| Compound | Space group | Case | Functional | Remark | Result | experimental value |
|---|---|---|---|---|---|---|
| orthorhombic Dy-Pt-Al compound DyPtAl | Pnma, No. 62 | - | DFT-r2SCAN | - | E_f -1.3 eV atom⁻¹ | - |
| TaVC | P3m1 | - | DFT-r2SCAN | - | incompressibility 250 GPa | - |
| monoclinic Sb4Te3Se3 | Cm, No. 8 | - | r2SCAN+rVV10 | - | mean atomic volume 30 A^3/atom | - |
| monoclinic C4N4S3 | P2_1/m, No. 11 | - | diffusion Monte Carlo on cohesion (with LDA's fixed nodes, against r2SCAN+rVV10) | - | ΔE_coh (DMC − DFT) -0.19 eV atom⁻¹ | - |
| TbMg2 Laves phase | - | - | DFT-r2SCAN | 4f moments left out | magnetic moment per atom 0.0 μB per atom | - |
| orthorhombic Pu-Cu-Al compound PuCu4Al | Cmmm, No. 65 | - | DFT-r2SCAN | - | D_calc 9.46 g/cc; formation energy ΔEcp relative to the most competing phases -5 meV per atom; cohesion energy 3.94 eV atom⁻¹; DOS at EF 0.61 per eV per atom | - |
| tetragonal lanthanum cobalt silicide (LaCo9Si4) | I4/mcm, No. 140 | - | DFT-r2SCAN | - | maximum local moment m_max 1.66 Bohr magnetons; Js 0.68 T; spin polarization ratio at the Fermi energy (absolute value) 45 %; energetic preference for ferromagnetism over the lowest-lying alternative ordering 21 meV per magnetic atom | - |
| monoclinic CaGeN | C2/m, No. 12 | - | DFT-HSE06 | - | calculated electronic band gap 0.5 eV | - |
| monoclinic indium titanium oxide (In2Ti2O7) | C2/m, No. 12 | - | DFT-r2SCAN | - | elastic shear modulus 46 GPa; Young's modulus 124 GPa | - |
| monoclinic Ga2Si2O7(100) slab | P2_1/c, No. 14 | - | DFT-r2SCAN | - | surface energy σ 0.8 J m⁻² | - |
| monoclinic silver cobalt fluoride (AgCoF5) | C2/c, No. 15 | - | r2SCAN+U | - | mean atomic volume 14 A^3/atom | volume = 13.41 Å³/atom (293 K, diffraction) |
| layered LiCoO2 | R-3m, No. 166 | NM calculation | DFT-r2SCAN | - | D_calc 5.12 g/cc; cohesion energy 4.75 eV atom⁻¹ | LiCoO2 (layered, R-3m): density = 5.1 g/cm³ (theoretical density) |
| rhombohedral strontium cobalt oxide (Sr3Co2O6) | R-3c, No. 167 | (10-11)-oriented surface | DFT-r2SCAN | may be polar | surface energy σ 1.1 J m⁻² | - |
| monoclinic silver fluoride (Ag3F5) | P2_1/m, No. 11 | - | DFT-r2SCAN | - | magnetic moment per atom 0.0 μB per atom | - |
| brownmillerite-type Ca2Al2O5(211) slab | - | - | DFT-r2SCAN | - | surface energy σ 1.6 J m⁻² | - |
| trigonal hafnium zirconium oxide (Hf2Zr2O) | P-3, No. 147 | - | DFT-r2SCAN | - | elastic shear modulus 66 GPa; Young's modulus 171 GPa | - |
| hexagonal Mn-Al compound MnAl3(10-12) slab | P-6m2, No. 187 | - | DFT-r2SCAN | - | surface energy σ 1.4 J m⁻² | - |
| sodalite-type Ca4Al6O13(100) slab | - | - | DFT-r2SCAN | - | surface energy σ 1.7 J m⁻² | - |
| Mg2Ga2Ti2O9 | P-3c1 | no spin | r2SCAN+U+rVV10 | - | calculated smallest direct gap 3.60 eV | - |
| Cd2Nb2O7 | Fd-3m | - | DFT-r2SCAN | - | elastic shear modulus 86 GPa; Young's modulus 221 GPa | - |
| orthorhombic yttrium cobalt boride (YCo2B6) | Immm, No. 71 | - | DFT-r2SCAN | - | mean atomic volume 9 A^3/atom | - |
| clinopyroxene CaMnSi2O6 | - | - | DFT-HSE06 | - | calculated electronic band gap 4.7 eV | - |
| tetragonal Sc-Au compound Sc3Au5(110) slab | P4/mmm, No. 123 | - | DFT-r2SCAN | - | electron work function 4.1 eV | - |
| tetragonal Ti-Al compound Ti4Al3 | I4/mmm, No. 139 | - | r2SCAN+rVV10 | - | D_calc 3.97 g/cc; formation energy ΔEcp relative to the most competing phases 18 meV per atom; cohesion energy 4.80 eV atom⁻¹; DOS at EF 0.71 per eV per atom | - |